blödite-type Na2Ni(SO4)2·4H2O; r²SCAN+U (remark: without LO-TO splitting); highest zone-center phonon: 3546 cm-1
bixbyite Nd2O3; r²SCAN (remark: without LO-TO splitting); highest zone-center phonon: 548 cm-1 [measured: highest zone-centre phonon 539 cm⁻¹ (powder, Raman)]
N-Nb2O5; r²SCAN (remark: has imaginary modes; without LO-TO splitting); highest zone-center phonon: 1016 cm-1 [measured: Nb2O5 (H, P2/m): highest zone-centre phonon 995 cm⁻¹ (298 K)]
ordered BaHf0.25Ti0.75O3 in I4mm; r²SCAN (remark: has imaginary modes; without LO-TO splitting); highest zone-center phonon: 775 cm-1
H14SiC4N2F6 in P-1; r²SCAN+rVV10 (remark: without LO-TO splitting); highest zone-center phonon: 3438 cm-1
β-MnTe2O5; r²SCAN+U (remark: without LO-TO splitting); highest zone-center phonon: 785 cm-1
Ca2BiHfO6 in R3; r²SCAN (remark: without LO-TO splitting); highest zone-center phonon: 669 cm-1
Ba5(BO3)3Br in C2221; r²SCAN (remark: without LO-TO splitting); highest zone-center phonon: 1270 cm-1
Cs2ThBr5Cl in I4mm; r²SCAN+rVV10 (remark: without LO-TO splitting); highest zone-center phonon: 275 cm-1
CuV3O8 in P-1; PBEsol+U (remark: without LO-TO splitting); highest zone-center phonon: 929 cm-1
G-phase Ti6Co16Si7; r²SCAN (remark: without LO-TO splitting); highest zone-center phonon: 505 cm-1
SiO2 in P6322; r²SCAN (remark: has imaginary modes; without LO-TO splitting); highest zone-center phonon: 1269 cm-1 [measured: SiO2 (rutile (stishovite), P42/mnm): highest zone-centre phonon 967 cm⁻¹ (Raman scattering)]